Simulation summary

* BaMgCu2 in C2/m: PET-OMAD-S (machine-learned potential) volume 24 Å³ per atom
* AlPOS3 in P1, No. 1: HSE volume 21 Å³ per atom
* Ba2SrMn2O8 in R-3m, No. 166: MS0 volume 15 Å³ per atom
* ordered ZnS0.25Se0.75 in P-4m2, No. 115: GGA-PBEsol volume 22 Å³ per atom
* Zr2PdNi3Al2 in P3m1: MACE-MPA-0 (machine-learned potential) volume 15 Å³ per atom
* ordered Ba0.5Sr0.5La2MgO5 in I422, No. 97: r²SCAN volume 15 Å³ per atom
* Sc2NS in R-3m, No. 166: HSE volume 14 Å³ per atom
* ordered Cs2Te0.5Se0.5S2 in Cm, No. 8: SevenNet-l3i5 (machine-learned potential) volume 39 Å³ per atom
* GaAlIn2As2PSb in Pm: M06-SX volume 26 Å³ per atom
* TiN in P-62m: WC volume 10 Å³ per atom; vs lab value: TiN (Fm-3m): volume 9.49 Å³/atom (diffraction)
* BeZn4S3Se2 in R3m, No. 160: r²SCAN volume 20 Å³ per atom
* zincblende BeTe, -1.5% uniaxial strain along [110]: GGA-PBEsol volume 22 Å³ per atom